First-principles data

compound & space group & system & method & atomic volume [Å³ per atom] & measured \\
\hline
rhombohedral ordered In$_{0.6}$Ga$_{0.4}$P & R3m, #160 & uniaxial [11$\bar{2}$0] strain of +1.5% & GFN1-xTB (tight binding) & 24.8 & - \\
MgZn2O3 & C2/m & -0.75% biaxial strain in the (001) plane & DFT-PBEsol & 9.5 & - \\
Ruddlesden-Popper Sr2TiO4 & I4/mmm & +1% uniaxial strain along [100] & DFT-r2SCAN & 13.7 & unstrained Sr2TiO4 (I4/mmm): volume 13.58 Å³/atom (diffraction) \\
trigonal Pt$_7$Ge$_2$Si$_2$ & P3m1, #156 & - & SevenNet-l3i5 (machine-learned potential) & 16.6 & - \\
rutile TiO$_2$ & - & - & DFT-PBEsol & 10.4 & volume 10.39 Å³/atom (300 K, diffraction) \\
monoclinic ScBAl$_2$N$_4$ & Pm, #6 & - & MACE-MPA-0 (machine-learned potential) & 10.4 & - \\
orthorhombic Sr$_3$CoVO$_7$ & Aea2, #41 & - & PBE+U & 13.1 & - \\
monoclinic InAlO$_3$ & C2/m, #12 & - & MACE-MPA-0+D3(BJ) (machine-learned potential) & 11.0 & - \\